Calculated properties

Crystal  Symmetry  System  Functional  Remark  Effective mass of electrons [mₑ]  lab value
TaVSe5  Pm  ε_biax = -1% in the (001) plane  PBE+D3(BJ)  doubtful: the gap is so narrow that the bands may be inverted  1.50  -
cubic strontium titanium trioxide  Pm-3m  +2% strain along the [110] axis, no transverse cell relaxation  PW91  -  0.58  SrTiO3 (Pm-3m): electron mass 1.5 mₑ (a cyclotron mass, at a low temperature, by quantum oscillations, on electron-doped single crystals)
Cu4AlGa3O8  P-3m1  -  DFT (LDA)  -  0.55  -
Mg3Se2Te  P6_3mc  -  DFT (PBE)  -  0.18  -
Hf4ZrO10  C2/m  -  DFT (PBE)  doubtful  1.21  -
SnBiSbTe4  -  two-dimensional (2D) nanosheet, biaxially strained in plane by -3%  GLLB-SC  doubtful  0.13  -
CuScCl4  P2/m  -  DFT (LDA)  doubtful  1.82  -
InAlO3  C2/m  -  optB88-vdW  -  0.26  -
rock-salt silver monobromide  Fm-3m  -  DFT (r2SCAN)  -  0.22  electron mass 0.29 m_e (weighted average over directions)
AlB3N4  Pmm2  -  PBE+D3(BJ)  doubtful  0.74  -
AuBiSSe  R3m  at a pressure of 3 GPa  DFT (PBEsol)  -  0.19  -
Ba2ScNbO6  P4/mmm  -  DFT (PBEsol)  doubtful  0.43  -
strontium aluminum niobate  P4/mmm  ε_biax = -2% in the (100) plane  rSCAN  doubtful  0.42  -
tetragonal γ-lithium aluminium oxide  -  -  DFT (LDA)  -  0.48  -
BaCaHf2O6  P4/mmm  -  MS2  -  0.47  -
moly disulfide  -  two-dimensional (2D) nanosheet, biaxially strained in plane by +3%  DFT (LDA)  -  0.38  -